Computed values

trigonal HfZr2Se6 in P-31c, trigonal
functional: rev-vdW-DF2
volume per atom: 25 Å³/atom

triclinic C7H3ClN2O2 in P-1, triclinic, at a pressure of 3 GPa
functional: r2SCAN+D3(BJ)
volume per atom: 10 Å³/atom
observed: C7H3ClN2O2 (P-1) at ambient pressure: volume 12.91 Å³/atom (294 K, diffraction)